Computed values

Within HISS, Mg<sub>4</sub>Mn<sub>4</sub>Si<sub>3</sub>Ge [#107] (+0.5% strain applied along the [110] axis) (remark: not the ground state; doubtful) is found to have a V/N of 18.6 Å³/atom. In<sub>3</sub>Ga<sub>2</sub>Al<sub>2</sub>Sb<sub>7</sub> [#119] was studied in DFT-r2SCAN, where its V/N equals 31.7 Å³/atom. Sr<sub>3</sub>Cr<sub>2</sub>O<sub>6</sub> [#139] was studied in DFT-PBEsol, where its V/N equals 13.2 Å³/atom. Within EAM (force field), FePtNi2 [F222] is found to have a V/N of 11.6 Å³/atom. La2Al2Se3S [Pm] was studied in DFT-HSE06, where its V/N equals 23.5 Å³/atom. CsNaS [#187] was studied in vdW-DF-cx, where its V/N equals 32.0 Å³/atom. Experimentally, CsNaS (P4/nmm) has a volume of 30.43 Å³/atom (diffraction). Within DFT-HSE06, AgTlTe [#62] (+0.8% equibiaxial strain in (001)) is found to have a V/N of 28.9 Å³/atom. In the lab, unstrained AgTlTe (Pnma) shows a volume of 27.44 Å³/atom (diffraction). Within PET-MAD-S 1.6 (machine-learned potential), MoPAs [#12] is found to have a V/N of 16.0 Å³/atom. LaHf<sub>2</sub>Ni [#123] was studied in DFT-PBEsol, where its V/N equals 20.6 Å³/atom. Within DFT-HSE06, ZnSnSb2 [I-42d] is found to have a V/N of 31.7 Å³/atom. Within DFT-PBEsol, SrMg<sub>2</sub>Bi<sub>2</sub> [#139] (+2% equibiaxial strain in (001)) is found to have a V/N of 31.1 Å³/atom. Within PET-OMat-S (machine-learned potential), RbKSe [#129] is found to have a V/N of 38.7 Å³/atom. Within DFT-PBEsol, InAl<sub>2</sub>GaP<sub>4</sub> [#25] is found to have a V/N of 21.5 Å³/atom. Within DFT-r2SCAN, LaBiCu<sub>2</sub>O<sub>2</sub>Te<sub>2</sub> [#99] is found to have a V/N of 20.1 Å³/atom. Within DFT-HSE06, YGa2Ge2 [I4/mmm] is found to have a V/N of 20.5 Å³/atom. FeAsS [P21/c] (at 1.5 GPa) was studied in DFT-PBEsol, where its V/N equals 13.8 Å³/atom. In experiments on FeAsS (P21/c) at ambient pressure, the volume is 14.62 Å³/atom (diffraction). Within MACE-MPA-0 (machine-learned potential), Cs<sub>2</sub>NaInI<sub>4</sub> [#10] (+1% equibiaxial strain in (001)) is found to have a V/N of 49.7 Å³/atom. Pt<sub>4</sub>AuCuSn<sub>2</sub> [#38] was studied in DFT-HSE06, where its V/N equals 16.4 Å³/atom. Ta<sub>2</sub>NbRu<sub>6</sub>Pt<sub>3</sub> [#12] (at 4 GPa) was studied in r²SCAN+rVV10+SOC, where its V/N equals 14.4 Å³/atom. Within MACE-MPA-0 (machine-learned potential), TaNb<sub>3</sub>Mn<sub>2</sub> [#42] is found to have a V/N of 16.2 Å³/atom. Mg<sub>2</sub>Pd<sub>3</sub>Sn [#12] was studied in DFT-r2SCAN, where its V/N equals 16.4 Å³/atom. NaRhGa [#129] was studied in MACE-MPA-0 (machine-learned potential), where its V/N equals 20.7 Å³/atom. cuprite (red copper oxide) (at 4 GPa) was studied in vdW-DF-cx, where its V/N equals 12.5 Å³/atom. As measured, Cu2O (Pn-3m) at ambient pressure has a volume of 12.96 Å³/atom (diffraction). lanthanum sesquioxide [#148] was studied in DFT-PBEsol, where its V/N equals 18.4 Å³/atom. In experiments on La2O3 (Ia-3), the volume is 18.62 Å³/atom (diffraction).